Computed values

Task: estimate the Boltzmann equation in r2SCAN result for SrCa3O4 (space group C2/m) (temperature: 300).
Answer: average lattice thermal conductivity at room temperature from the Boltzmann transport equation with r2SCAN 7.82 W m⁻¹ K⁻¹, minimum over directions of the r2SCAN lattice thermal conductivity (LTC) at room temperature 6.30 W m⁻¹ K⁻¹, lattice thermal conductivity anisotropy ratio κ_max/κ_min at room temperature (BTE, r2SCAN) 1.56, ⟨Γ/ω⟩ (phonon BTE, r2SCAN, 300 K) 2.05 % and off-diagonal fraction κ_OD/κ_L at room temperature (BTE, r2SCAN) 4.22 %

Task: estimate the Boltzmann equation in r2SCAN result for ScAlCO (space group R-3m) (temperature: 300).
Answer: average lattice thermal conductivity at room temperature from the Boltzmann transport equation with r2SCAN 17.20 W m⁻¹ K⁻¹, minimum over directions of the r2SCAN lattice thermal conductivity (LTC) at room temperature 16.83 W m⁻¹ K⁻¹, ratio of the largest to the smallest principal lattice thermal conductivity at room temperature calculated with r2SCAN 1.03, mean phonon Γ/ω (r2SCAN, 300 K) 1.7 % and off-diagonal fraction κ_OD/κ_L at room temperature (BTE, r2SCAN) 1.79 %

Q: What does Boltzmann equation in r2SCAN give for chalcopyrite CuGaTe2 (temperature: 300)?
A: The average lattice thermal conductivity at room temperature from the Boltzmann transport equation with r2SCAN is 11.83 W m⁻¹ K⁻¹, the minimum over directions of the r2SCAN lattice thermal conductivity (LTC) at room temperature is 11.8 W m⁻¹ K⁻¹, the lattice thermal conductivity anisotropy ratio κ_max/κ_min at room temperature (BTE, r2SCAN) is 1.00, the ⟨Γ/ω⟩ (phonon BTE, r2SCAN, 300 K) is 1.01 % and the off-diagonal fraction κ_OD/κ_L at room temperature (BTE, r2SCAN) is 1.23 %.
As measured, it has a thermal conductivity of 6.7 W/(m K) (300 K, less the electrons' part, lattice part).

Task: estimate the Boltzmann equation in r2SCAN result for Ti3GeO8 (space group P2/m) (temperature: 300, grain: 20).
Answer: average lattice thermal conductivity at room temperature from the Boltzmann transport equation with r2SCAN 5.89 W m⁻¹ K⁻¹, lattice contribution to the thermal conductivity along the least conducting axis at room temperature, calculated by solving the BTE with the r²SCAN functional 3.99 W m⁻¹ K⁻¹, lattice thermal conductivity anisotropy ratio κ_max/κ_min at room temperature (BTE, r2SCAN) 2.20, ⟨Γ/ω⟩ (phonon BTE, r2SCAN, 300 K) 5.60 %, off-diagonal fraction κ_OD/κ_L at room temperature (BTE, r2SCAN) 17.39 % and direction-averaged κ_L (r2SCAN, 300 K, 20 nm grains) 4.05 W m⁻¹ K⁻¹

Q: What does Boltzmann equation in r2SCAN give for Ca3MgTe4 (space group R-3m) (temperature: 300)?
A: The average lattice thermal conductivity at room temperature from the Boltzmann transport equation with r2SCAN is 3.20 W m⁻¹ K⁻¹, the minimum over directions of the r2SCAN lattice thermal conductivity (LTC) at room temperature is 2.98 W m⁻¹ K⁻¹, the lattice thermal conductivity anisotropy ratio κ_max/κ_min at room temperature (BTE, r2SCAN) is 1.21, the ⟨Γ/ω⟩ (phonon BTE, r2SCAN, 300 K) is 3.44 % and the off-diagonal fraction κ_OD/κ_L at room temperature (BTE, r2SCAN) is 7.08 %.

Task: estimate the Boltzmann equation in r2SCAN+rVV10 result for Mg2CdSe3 (space group Cmc2_1) (temperature: 300).
Answer: average lattice thermal conductivity at room temperature from the Boltzmann transport equation with r2SCAN 5.23 W m⁻¹ K⁻¹, lattice contribution to the thermal conductivity along the least conducting axis at room temperature, calculated by solving the BTE with the r²SCAN functional 4.75 W m⁻¹ K⁻¹, lattice thermal conductivity anisotropy ratio κ_max/κ_min at room temperature (BTE, r2SCAN) 1.24, ⟨Γ/ω⟩ (phonon BTE, r2SCAN, 300 K) 1.05 % and off-diagonal fraction κ_OD/κ_L at room temperature (BTE, r2SCAN) 1.78 %

Task: estimate the Boltzmann equation in r2SCAN+rVV10 result for Ge2Te3 (space group R-3m) (temperature: 300) (remark: without scattering by electrons; metallic, and in good metals electrons carry most of the heat; the lattice part leaves out scattering by electrons, so may be too high).
Answer: average lattice thermal conductivity at room temperature from the Boltzmann transport equation with r2SCAN 1.88 W m⁻¹ K⁻¹, lattice contribution to the thermal conductivity along the least conducting axis at room temperature, calculated by solving the BTE with the r²SCAN functional 0.67 W m⁻¹ K⁻¹ and lattice thermal conductivity anisotropy κ_max/κ_min at room temperature (dispersion-corrected r2SCAN) 3.71

Q: What does Boltzmann equation in r2SCAN give for cubic ZnIn2S4 (space group Fd-3m) (temperature: 300)?
A: The average lattice thermal conductivity at room temperature from the Boltzmann transport equation with r2SCAN is 6.42 W m⁻¹ K⁻¹, the lattice contribution to the thermal conductivity along the least conducting axis at room temperature, calculated by solving the BTE with the r²SCAN functional is 6.42 W m⁻¹ K⁻¹, the lattice thermal conductivity anisotropy ratio κ_max/κ_min at room temperature (BTE, r2SCAN) is 1.00, the ⟨Γ/ω⟩ (phonon BTE, r2SCAN, 300 K) is 2.64 % and the off-diagonal fraction κ_OD/κ_L at room temperature (BTE, r2SCAN) is 5.56 %.

Q: What does Boltzmann equation in r2SCAN give for chalcopyrite CuAlSe2 (temperature: 300)?
A: The average lattice thermal conductivity at room temperature from the Boltzmann transport equation with r2SCAN is 5.73 W m⁻¹ K⁻¹, the minimum over directions of the r2SCAN lattice thermal conductivity (LTC) at room temperature is 5.54 W m⁻¹ K⁻¹, the lattice thermal conductivity anisotropy ratio κ_max/κ_min at room temperature (BTE, r2SCAN) is 1.10, the ⟨Γ/ω⟩ (phonon BTE, r2SCAN, 300 K) is 1.75 % and the off-diagonal fraction κ_OD/κ_L at room temperature (BTE, r2SCAN) is 1.96 %.

Task: estimate the Boltzmann equation in r2SCAN+rVV10 result for Mg2CdTe3 (space group Cc) (temperature: 300, grain: 20).
Answer: average lattice thermal conductivity at room temperature from the Boltzmann transport equation with r2SCAN 4.53 W m⁻¹ K⁻¹, lattice contribution to the thermal conductivity along the least conducting axis at room temperature, calculated by solving the BTE with the r²SCAN functional 4.29 W m⁻¹ K⁻¹, lattice thermal conductivity anisotropy ratio κ_max/κ_min at room temperature (BTE, r2SCAN) 1.11, ⟨Γ/ω⟩ (phonon BTE, r2SCAN, 300 K) 1.20 % and average κ_lat (r2SCAN+vdW, 300 K, grain size 20 nm) 1.11 W m⁻¹ K⁻¹

Task: estimate the Boltzmann equation in r2SCAN result for CdZn2S3 (space group Imm2) (temperature: 300).
Answer: average lattice thermal conductivity at room temperature from the Boltzmann transport equation with r2SCAN 13.06 W m⁻¹ K⁻¹, lattice contribution to the thermal conductivity along the least conducting axis at room temperature, calculated by solving the BTE with the r²SCAN functional 11.91 W m⁻¹ K⁻¹, lattice thermal conductivity anisotropy ratio κ_max/κ_min at room temperature (BTE, r2SCAN) 1.17 and mean phonon Γ/ω (r2SCAN, 300 K) 1.4 %

Task: estimate the Boltzmann equation in r2SCAN+rVV10 result for Mg3ZnSe4 (space group Pmn2_1) (temperature: 300).
Answer: average lattice thermal conductivity at room temperature from the Boltzmann transport equation with r2SCAN 11.72 W m⁻¹ K⁻¹, lattice thermal conductivity along the least conductive direction at room temperature (dispersion-corrected r2SCAN) 11.64 W m⁻¹ K⁻¹, lattice thermal conductivity anisotropy ratio κ_max/κ_min at room temperature (BTE, r2SCAN) 1.02, ⟨Γ/ω⟩ (phonon BTE, r2SCAN, 300 K) 0.79 % and off-diagonal fraction κ_OD/κ_L at room temperature (BTE, r2SCAN) 1.15 %

Task: estimate the Boltzmann equation in r2SCAN result for MgZrO3 (space group R-3) (temperature: 300).
Answer: average lattice thermal conductivity at room temperature from the Boltzmann transport equation with r2SCAN 8.93 W m⁻¹ K⁻¹, lattice contribution to the thermal conductivity along the least conducting axis at room temperature, calculated by solving the BTE with the r²SCAN functional 8.77 W m⁻¹ K⁻¹, lattice thermal conductivity anisotropy ratio κ_max/κ_min at room temperature (BTE, r2SCAN) 1.06, mean phonon Γ/ω (r2SCAN, 300 K) 1.9 % and off-diagonal fraction κ_OD/κ_L at room temperature (BTE, r2SCAN) 4.53 %

Q: What does Boltzmann equation in r2SCAN+rVV10 give for Ag2ZnSiTe4 (space group I-4) (temperature: 300)?
A: The average lattice thermal conductivity at room temperature from the Boltzmann transport equation with r2SCAN is 1.04 W m⁻¹ K⁻¹, the lattice contribution to the thermal conductivity along the least conducting axis at room temperature, calculated by solving the BTE with the r²SCAN functional is 0.99 W m⁻¹ K⁻¹, the lattice thermal conductivity anisotropy ratio κ_max/κ_min at room temperature (BTE, r2SCAN) is 1.07, the ⟨Γ/ω⟩ (phonon BTE, r2SCAN, 300 K) is 3.86 % and the off-diagonal fraction κ_OD/κ_L at room temperature (BTE, r2SCAN) is 8.89 %.

Task: estimate the Boltzmann equation in r2SCAN+rVV10 result for Cd4TeS3 (space group I-42m) (temperature: 300).
Answer: average lattice thermal conductivity at room temperature from the Boltzmann transport equation with r2SCAN 4.59 W m⁻¹ K⁻¹, lattice contribution to the thermal conductivity along the least conducting axis at room temperature, calculated by solving the BTE with the r²SCAN functional 4.42 W m⁻¹ K⁻¹, lattice thermal conductivity anisotropy ratio κ_max/κ_min at room temperature (BTE, r2SCAN) 1.06, ⟨Γ/ω⟩ (phonon BTE, r2SCAN, 300 K) 1.57 % and off-diagonal fraction κ_OD/κ_L at room temperature (BTE, r2SCAN) 1.90 %